Calculations on samarium palladium phosphide (SmPd2P2) (I4/mmm) with the Hubbard-I limit (on PBEsol, with multiplets scaled to measurement) yield a height of the empty 4f level above the Fermi level of 0.95 eV and a valence of the lanthanide in the Hubbard-I limit of 3.